Computed values

* HfAgGa (space group Amm2): DFT-PBEsol V/N 17 Å^3/atom
* TiNbSi3C5 (space group P3m1, trigonal): DFT (LDA) V/N 11 Å^3/atom
* FeTaTeSe2 (space group Pm, monoclinic): r2SCAN+D3(BJ) (remark: not the ground state) V/N 24 Å^3/atom
* RbBrF2 (space group P63/mmc): DFT-r2SCAN V/N 27 Å^3/atom
* Mg3ZrTi2Pd6 (space group Immm, orthorhombic): DFT-PBEsol V/N 16 Å^3/atom
* Ti3VCN3 (space group P4mm): PET-MAD-S 1.6 (machine-learned potential) V/N 9 Å^3/atom
* Al2PSb (space group R3m), -1.5% biaxial strain in the (10-10) plane: r2SCAN+rVV10 V/N 24 Å^3/atom
* KBC (space group P63/mmc, hexagonal): LAK V/N 12 Å^3/atom
* Ni2In3 (space group P-3m1): BEEF-vdW V/N 19 Å^3/atom [expt.: volume = 17.65 Å³/atom (diffraction)]
* Ca3In6BiSb2 (space group C2/m): DFT-PBEsol V/N 26 Å^3/atom
* MgCuZnCdSe4 (space group I-4): r2SCAN+D4 V/N 24 Å^3/atom
* SrMgAg2Zn2 (space group P-3m1): DFT-HSE06 V/N 23 Å^3/atom